Compound	Space group	System	experimental value	Method	Calculated band gap [eV]
ordered Ge₀.₂₅Si₀.₇₅	#156	(0001) plane strained biaxially by +2.4%, remaining dimensions unchanged	-	GFN1-xTB (tight binding)	0.42
Hf₅ZrC	#8	-	-	DFT-PBEsol	0.00
AuInAt4	I-4	-	-	hybrid DFT (HSE06)	1.67
Ag4TeS7	P1	+1.2% biaxial strain in the (001) plane	-	hybrid DFT (HSE06)	2.30
Cs₃RbHFBr₂	#6	-	-	hybrid DFT (HSE06)	4.43
ordered Ta₁.₅Nb₂.₅Pt	#38	shear strain of +2.4% between the [010] and [100] directions	-	DFT (r2SCAN)	0.00
Sr₂CAs₂ClBr	#8	-0.5% uniaxial deformation along [010]	-	hybrid DFT (HSE06)	1.84
GeSi4	C2/m	-	Si0.8Ge0.2 (alloy, amorphous): optical gap = 1.62 eV (film, hydrogenated (a-Si1-xGex:H), glow discharge)	DFT (LDA)	0.42
Ba₃Be₃AsP₂H₃	#146	-	-	evGW0@r²SCAN	2.38
LaYCu₂	#123	-	-	hybrid DFT (HSE06)	0.00
Sc₂HfN	#71	+2.4% (001) biaxial strain	-	hybrid DFT (HSE06)	0.00
Bi3O4Br	P4/mmm	-	-	LAK	1.67
BNbO₄	#141	-	-	DFT (LDA)	2.84
Cs₂SnCl₂I₂	#139	-	optical gap = 2.62 eV	WC	1.51
4H-SnS₂	#186	-	band gap = 2.22 eV (4-layer polytype, optical absorption)	GW (G₀W₀@PBE)	2.10
CaLu₂AlO	#123	same cell size and shape as CaY₂AlO	-	hybrid DFT (HSE06)	0.00